Simulation summary

crystal & symmetry & system & method & remark & volume per atom [Å³ per atom] & measured \\
\hline
In2CuO4 (indium copper oxide) & P4/ncc, no. 130 & - & PBEsol & not the ground state & 12.0 & In2CuO4 (I4/mmm): volume 13.51 Å³/atom (diffraction) \\
CuHg2AlS4 (copper mercury aluminum sulfide) & I-4, no. 82 & - & r2SCAN & - & 21.8 & - \\
TiSi (titanium silicide) & Cmcm, no. 63 & - & PBEsol & - & 14.5 & - \\
AgPbInS3 (silver lead indium sulfide) & Cm, no. 8 & - & HISS+SOC & - & 27.0 & - \\
ordered Mg0.5Hg0.25Zn0.25S & P3m1, no. 156 & - & PBEsol & - & 22.4 & - \\
Rb2Cd2H4ClF & I4/mmm & - & r²SCAN+SOC & - & 17.8 & - \\
intermetallic TaW6 & R-3m, no. 166 & - & GFN1-xTB (tight binding) & - & 16.6 & - \\
Br2I2PbTl2 & C2/m, no. 12 & - & HSE06 & - & 40.7 & - \\
intermetallic YAuSn & P6_3mc, no. 186 & - & LDA & - & 22.1 & volume 22.87 Å³/atom (diffraction) \\
ZnAlPSe & R3m & - & PBEsol & - & 21.3 & - \\
Cu2Ag & P-3m1 & - & PBEsol+D3 & - & 12.8 & - \\
LaCoAs (lanthanum cobalt arsenide) & I4_1md, no. 109 & - & r2SCAN & - & 21.2 & - \\
Sn2Si3Ge3 & Pm & - & PBEsol & - & 24.5 & - \\
InAl2B2As5 & Imm2 & - & PET-MAD-S 1.6 (machine-learned potential) & - & 19.7 & - \\
VAs2 (vanadium arsenide) & P6_422, no. 181 & - & PET-OMat-S (machine-learned potential) & - & 15.7 & - \\
Sc2ZrGaO (scandium zirconium gallium oxide) & P4/mmm, no. 123 & - & r²SCAN+D3(BJ)-ATM & - & 16.4 & - \\
BaCu2S2 & I41/amd & -1% biaxial strain in the (001) plane & PET-OMAD-S (machine-learned potential) & - & 23.8 & unstrained BaCu2S2 (Pnma): volume 19.51 Å³/atom (diffraction) \\
ordered Cs0.5K0.5MgAs & P4mm, no. 99 & - & r2SCAN & - & 29.5 & - \\
BeMgZn2S4 & P-42m & - & AM05 & - & 18.7 & - \\
Y2RuSi (yttrium ruthenium silicide) & P4/mmm, no. 123 & - & MACE-MPA-0 (machine-learned potential) & - & 20.9 & - \\
rock-salt NaBr & Fm-3m & - & PBEsol & - & 25.9 & volume 26.65 Å³/atom (305 K, diffraction) \\
zircon-type O4SiZr & - & +2% equibiaxial strain in (110) & r²SCAN-L & - & 11.2 & unstrained O4SiZr (I41/amd): volume 10.86 Å³/atom (diffraction) \\
Pb2Se3 & R-3m & - & rVV10 & - & 28.9 & - \\
CSi3 & R3m, no. 160 & - & GFN1-xTB (tight binding) & - & 16.3 & - \\